Computed values

Calculations on Hf3TiRh4P4 (P-43m) with DFT (PBEsol) yield a bulk modulus of 182 GPa.
Calculations on silver aluminum telluride (No. 166) with HSE06 hybrid DFT yield a calculated band gap of 0.00 eV. When AgAlTe2 (chalcopyrite, I-42d) is measured, the band gap is 2.27 eV (direct).
Calculations on SnZnSc2O6 (No. 146) (-2% uniaxial strain along [0001]) with HSE06 hybrid DFT yield a calculated band gap of 4.88 eV.
Calculations on YCsSe2 (No. 164) with DFT-LDA yield a formation energy of -1.77 eV per atom.
With r2SCAN meta-GGA, we obtain for MgLaNi2As2 (P-3m1) a density of states within about 0.2 eV of the Fermi level of 0.492 states/eV per atom, a Drude plasma energy (mean over directions) of 3.797 eV, a Drude plasma energy (in the basal plane) of 3.677 eV, a Drude plasma energy (along c) of 4.026 eV, a resistivity times mean free path, ρλ (mean over directions) of 16.35 10⁻¹⁶ Ω m² and a resistivity times mean free path, ρλ (in the basal plane) of 16.95 10⁻¹⁶ Ω m².
With CAM-B3LYP+SOC, we obtain for CsBrF2 (P63/mmc) a calculated smallest direct gap of 7.938 eV.
Calculations on ZnPd3 (No. 221) with DFT (PBEsol) (remark: without LO-TO splitting) yield a highest zone-center phonon frequency of 230 cm⁻¹.
Calculations on HfRh (Pm-3m) with DFT-LDA yield a volume of 16.5 Å³ per atom. As measured, HfRh (Pm-3m) has a volume of 16.80 Å³/atom (diffraction).